{"formula": "Ca5Ga2As6", "sg": "Pbam", "case": "-2.4% (100) biaxial strain", "xc": "DFT (r2SCAN)", "volume [Å³ per atom]": 23, "observed": "unstrained Ca5Ga2As6 (Pbam): volume 23.90 Å³/atom (diffraction)"}
{"formula": "Ba2RuSnO6", "sg": "Fm-3m", "xc": "DFT (r2SCAN)", "average DOS within approximately ±0.2 eV of the Fermi level [states/eV per atom]": 0.464, "spin polarization near the Fermi level [%]": -92.48, "max. atomic spin moment m_s [μB]": 1.484}
{"formula": "alpha-LiFeO2-type lithium indate", "case": "(001) in-plane biaxial strain of +2.4%, no out-of-plane cell relaxation", "xc": "HSE06@PBE", "computed energy gap [eV]": 3.2, "observed": "LiInO2 (I41/amd): optical gap 4.0 eV (from a Tauc plot, at an unstated temperature, by diffuse reflectance, on a powder)"}
{"formula": "ordered Sc0.5In0.5N", "sg": "C2/m", "case": "-1.6% (001) biaxial strain", "xc": "DFT (PBEsol)", "directionally averaged hole effective mass (harmonic mean) [m0]": 0.751, "E(ε) − E(0) [meV atom⁻¹]": 8.366, "mean in-plane stress (negative in compression) [GPa]": -6.967}
{"formula": "Zr2NO", "sg": "R-3m", "xc": "DFT (PBEsol)", "a-axis length [Å]": 3.223, "c-axis length [Å]": 15.79, "ρ_calc [g/cm³]": 7.451, "average nearest-neighbor distance [Å]": 2.253}
{"formula": "LiGeNbO5", "sg": "Pnma", "case": "[100] axis strained uniaxially by -1%", "xc": "DFT (PBE)", "remark": "doubtful", "electron band mass [m0]": 1.80}
{"formula": "YLuAl2O6", "sg": "I-42m", "case": "at 10 GPa", "xc": "DFT (r2SCAN)", "volume [Å³ per atom]": 10}
{"formula": "Fe6Co6PtNi", "sg": "P4mm", "xc": "PET-OMat-S (machine-learned potential)", "bulk modulus B [GPa]": 173}
{"formula": "yttrium oxytelluride", "sg": "I4/mmm", "xc": "DFT (PBE)", "volume [Å³ per atom]": 19}
{"formula": "InAlAsSb", "sg": "P3m1", "case": "[11-20] axis strained uniaxially by +0.5%", "xc": "DFT (PBEsol)", "a-axis length [Å]": 4.294, "c-axis length [Å]": 7.130, "ρ_calc [g/cm³]": 4.919, "average nearest-neighbor distance [Å]": 2.610, "minimum first-shell distance around Al [Å]": 2.567, "longest Al–neighbour distance in the first coordination sphere [Å]": 2.668}
{"formula": "Ba2ZrSnO6", "sg": "P4/mmm", "case": "at a pressure of 12 GPa", "xc": "WC", "computed energy gap [eV]": 4.1, "observed": "BaZr0.5Sn0.5O3 (alloy, Pm-3m) at ambient pressure: band gap 4.2 eV (UV-vis diffuse reflectance at room temperature)"}
{"formula": "InGa4AlP6", "sg": "R3", "case": "-2% (0001) biaxial strain", "xc": "DFT (PBEsol)", "lowest Γ-point phonon frequency excluding acoustic modes (imaginary reported as negative) [cm-1]": 67.21, "average high-frequency dielectric constant": 10.11, "static refractive index n(0) averaged over directions": 3.179}